Task: estimate the DFT (r2SCAN) result for Mn2Fe3Ni3 (P-4m2).
Answer: largest atomic magnetic moment 3.62 μ_B, μ_0M_s 2.27 T, unsigned degree of spin polarisation at EF 42 % and energy by which FM order is favored over the best competing order 51 meV per magnetic atom

Task: estimate the DFT (r2SCAN) result for Al2N4SiZn (Pmn2_1).
Answer: enthalpy of formation -1.3 eV per atom

Q: What does r²SCAN+rVV10 give for AgAl4InTe8 (C2)?
A: The incompressibility is 33 GPa.

Task: estimate the DFT (r2SCAN) result for Ag4Li (I4/m).
Answer: enthalpy of formation -0.1 eV per atom

Task: estimate the DFT (PBEsol) result for MgMo2N3 (P6_3/mmc).
Answer: enthalpy of formation -0.9 eV per atom

Task: estimate the Boltzmann equation in PET-MAD, on a structure that the potential relaxed and DFT didn't result for Cs2GeHgTe4 (C2/c) (temperature: 300).
Answer: phonon ⟨Γ/ω⟩ at 300 K (MLIP, BTE) 9.50 %

Task: estimate the r²SCAN+rVV10 result for NaBi3Se4 (Pm-3m).
Answer: enthalpy of formation -0.5 eV per atom

Task: estimate the r²SCAN+U result for double perovskite tricalcium tungstate.
Answer: modulus of rigidity (G) 70 GPa and Young modulus 178 GPa

Task: estimate the DFT (r2SCAN) result for Ag3Ge4P6Pb (Fmm2).
Answer: incompressibility 71 GPa

Task: estimate the DFT (r2SCAN) result for Mg2S8Tm5 (Immm).
Answer: enthalpy of formation -2.1 eV per atom

Task: estimate the r²SCAN+rVV10 result for Mg4S5V (I4/m).
Answer: magnetization M 0.0 μ_B/atom

Q: What does strained cells' stresses (r²SCAN+rVV10) give for Tl2SiTe3 (P-1) (temperature: 600, bands: hse06, carriers: electrons, doping: 19)?
A: The AMSET input longitudinal modulus is 24 GPa.

Q: What does a photodiode's simulation (drift-diffusion, with HSE06's gap and carriers and r²SCAN+rVV10's spectrum) give for ordered CdGe0.75Si0.25As2 (P-4) (wavelength: 850, thickness: 800, diameter: 10, bias: 2.8, gap: HSE06, bands: hse06)?
A: The photodiode 3 dB bandwidth is 93.40 GHz, the QE (λ = 850 nm) is 94 %, the bandwidth-efficiency product is 88.24 GHz and the photocurrent density at saturation is 34173.8 A/cm².

Q: What does DFT (r2SCAN) give for ordered In0.25Ga0.75N (P-4m2)?
A: The volume is 12 Å³ per atom.

Q: What does G0W0 with spin-orbit coupling give for Be3Te4Zn (P-43m)?
A: The calculated bandgap energy is 2.9 eV.

Task: estimate the DFT (r2SCAN) result for Be2SiO4 (I-4) (temperature: 300).
Answer: r2SCAN Boltzmann-transport lattice thermal conductivity κl along the best-conducting direction at 300 K 85.83 W m⁻¹ K⁻¹, average LTC at 300 K excluding isotope scattering, from r2SCAN Boltzmann transport calculations 84.08 W m⁻¹ K⁻¹, four-phonon contribution to the total scattering rate of heat-carrying phonons at 300 K (BTE, r2SCAN) 1.6 %, r2SCAN BTE mean free path Λ50 at 50% thermal conductivity accumulation at 300 K 98.2 nm, a-axis lattice thermal conductivity at 300 K (r2SCAN, phonon BTE) 85.83 W m⁻¹ K⁻¹ and component of the lattice thermal conductivity tensor along b at 300 K (DFT-r2SCAN, BTE) 85.83 W m⁻¹ K⁻¹

Task: estimate the DFT (r2SCAN) result for AlCu6Zn6 (Fmm2).
Answer: enthalpy of formation -0.1 eV per atom

Task: estimate the DFT (r2SCAN) result for the (201) surface of MoTc2Si (P42/mmc).
Answer: γ_surf 2.3 J/m^2

Q: What does DFT (r2SCAN) give for 3R-copper scandium oxide?
A: The volume is 13 Å³ per atom.
In the lab, CuScO2 (R-3m) shows a volume of 12.75 Å³/atom (diffraction).

Q: What does r²SCAN, of the electrons alone, at long wavelengths give for GeSi2O6 (C2/c)?
A: The birefringence is 0.023 and the optical refractive index is 1.595.

Q: What does G₀W₀@r²SCAN give for AuCuHg (F-43m)?
A: The G0W0 electron lifetime at 2 eV is 12.8 fs, the inelastic mean free path of electrons at 2 eV from one-shot GW is 19.6 nm, the inelastic mean free path of electrons at 5 eV from one-shot GW is 3.9 nm, the G0W0 hole lifetime at 2 eV is 20.4 fs and the hole IMFP at 2 eV (G0W0) is 2.8 nm.

Task: estimate the r²SCAN+rVV10 result for α-Bi2O5Se (Aem2).
Answer: modulus of rigidity (G) 25 GPa and Young modulus 65 GPa

Task: estimate the DFT (r2SCAN) result for the (001) facet of titanium trialuminide (I4/mmm).
Answer: γ_surf 1.8 J/m^2

Q: What does fully quasi-harmonic phonons in HSE06 (with r²SCAN's k-mesh correction) give for BeO8Si2Zn3 (R3)?
A: The directionally averaged coefficient of linear thermal expansion at 300 K from HSE06 within the full quasiharmonic approximation is 2.3 ppm/K.

Task: estimate the r²SCAN+U result for Cu2Na4O3 (Cmcm).
Answer: crystallographic density Dx 3.69 g/cc and E_hull (compound itself excluded from the hull) 26 meV/atom

Task: estimate the DFT (r2SCAN) result for B16Co5 (Pmma).
Answer: maximum zone-center phonon frequency without the nonanalytic correction 1088 cm-1, min. optical phonon freq. 78 cm-1 and root-mean-square vibrational frequency 590 cm-1

Q: What does Boltzmann equation in the hybrid HSE06 give for Cu3GeTa2NbO11 (C2/c) (temperature: 300)?
A: The average lattice thermal conductivity at 300 K from the Boltzmann transport equation (HSE06) is 2.25 W m⁻¹ K⁻¹, the mean relative phonon linewidth at 300 K (HSE06) is 4.3 % and the off-diagonal share of the phonon thermal conductivity at 300 K calculated with HSE06 is 31 %.

Q: What does r²SCAN+D4, at 0 K, by one route give for Nb3SI7 (C2/m)?
A: The Ps is 0 μC cm⁻².

Q: What does DD-r²SCANH with spin-orbit coupling give for ZnAl2SnN4 (Pc)?
A: The calculated bandgap energy is 3.8 eV.

Q: What does DFT (r2SCAN) give for Mn2NRu6 (P-3m1)?
A: The modulus of rigidity (G) is 164 GPa and the Young modulus is 407 GPa.

Q: What does DFT (r2SCAN) give for the (112) facet of In2Mg2PdRh (P-4m2)?
A: The γ_surf is 1.1 J/m^2.

Task: estimate the hybrid DFT (HSE06) result for gallium monoselenide (Fd-3m).
Answer: volume 50 Å³ per atom
Experiment gives GaSe (P63/mmc) a volume of 24.13 Å³/atom (diffraction).